First-principles data

LDA+U gives Sc2PbTiO6 in R3 (+3.6% biaxial strain in the (0001) plane, other dimensions held) a theoretical smallest direct gap of 2.730 eV.

DFT (LDA) gives CsNO2 in C2 a theoretical smallest direct gap of 2.574 eV.

Measurements on unstrained GaAs (zincblende, F-43m) find a band gap of 1.42 eV (300 K, spectroscopic ellipsometry). DFT-HSE06 predicts that wurtzite GaAs in P63mc (+2.25% shear strain between [0001] and [11-20]) has a theoretical smallest direct gap of 1.251 eV, an energy relative to the unstrained cell of 1.397 meV/atom and a shear stress of 0.867 GPa.

DFT-PBEsol gives K2MgGeO4 in I-4 a theoretical smallest direct gap of 3.622 eV.

WC gives LiCa2NSe in P4/mmm a theoretical smallest direct gap of 0.794 eV.

Measurements on SnS2 (CdI2 type (C6), P-3m1) at ambient pressure find a smallest direct gap of 2.88 eV (direct transition, optical absorption). r2SCAN+rVV10 gives 4H-SnS2 in P63mc (at 3 GPa) a theoretical smallest direct gap of 1.722 eV.

r2SCANh predicts that GaAl2B2N5 in R3m (biaxial ε∥ = -0.75%, (0001) plane) has a theoretical smallest direct gap of 4.929 eV.

As measured, Al0.5In0.5N (alloy, wurtzite, P63mc) has an optical gap of 2.56 eV (film, sputtered on sapphire, degenerate n-type 10^20-10^21 cm-3, Burstein-Moss shifted). revPBE0 gives InAlN2 in I-42d a theoretical smallest direct gap of 3.242 eV.

HSE06+D3 predicts that LaH2Br in R-3m has a theoretical smallest direct gap of 3.580 eV.

MS2 predicts that Sn3Ge2SiN8 in R3m (at 3 GPa) has a theoretical smallest direct gap of 1.047 eV.

DFT-HSE06 gives GaAl2P2As in P3m1 (at 1.5 GPa) a theoretical smallest direct gap of 2.626 eV.

rev-vdW-DF2 predicts that MgHgZn2Te4 in I-4 has a theoretical smallest direct gap of 0.677 eV.

PBEsol0 gives Cd3Hg2STe4 in Imm2 a theoretical smallest direct gap of 1.143 eV.

DFT-HSE06 predicts that MgScNO in P4/mmm (at 2.5 GPa) has a theoretical smallest direct gap of 1.959 eV.

DFT-HSE06 gives GePb2Si2C4Sn in P1 (-0.5% uniaxial strain parallel to [001]) a theoretical smallest direct gap of 1.341 eV, an energy relative to the unstrained cell of 0.283 meV/atom and a uniaxial stress, positive in tension of -1.141 GPa.

Experiment gives unstrained SiC (cubic, F-43m) a smallest direct gap of 6.0 eV (300 K). HSEsol predicts that 3C-SiC (biaxial ε∥ = +1%, (110) plane) has a theoretical smallest direct gap of 5.533 eV.

DD-r2SCANH gives BaCaS2 in R-3m a theoretical smallest direct gap of 4.288 eV.

DFT-HSE06 predicts that Ba3CaFe2O9 in P-3m1 has a theoretical smallest direct gap of 2.268 eV and a largest spin moment on one atom of 2.705 μB.

WC predicts that ZrGe2O6 in P-31m (+4.5% shear strain between [11-20] and [0001]) has a theoretical smallest direct gap of 3.570 eV.

DD-RSH-CAM+SOC predicts that BeZnCdTe3 in Cc has a theoretical smallest direct gap of 2.509 eV.

HSEsol predicts that CdZn4SSe4 in I-4m2 has a theoretical smallest direct gap of 2.070 eV.

HISS predicts that MgGa2GeN4 in Pmm2 has a theoretical smallest direct gap of 3.334 eV, a hole mass (harmonic mean over directions) of 1.148 m_e, a shear modulus (Hill average) of 106.7 GPa, a Young's modulus (Hill average) of 269.3 GPa, a Poisson's ratio (Hill average) of 0.262 and a longitudinal speed of sound in a polycrystal of 7.877 km/s.

DFT-HSE06 predicts that BaLaAgS3 in Cmcm has a theoretical smallest direct gap of 2.961 eV.

DFT-HSE06 gives MgAc2O4 in I4/mmm a theoretical smallest direct gap of 4.078 eV, a shear modulus (Hill average) of 82.14 GPa, a Young's modulus (Hill average) of 206.6 GPa, an elastic constant C11 of 258.9 GPa, an elastic constant C12 of 62.61 GPa and an elastic constant C13 of 95.97 GPa.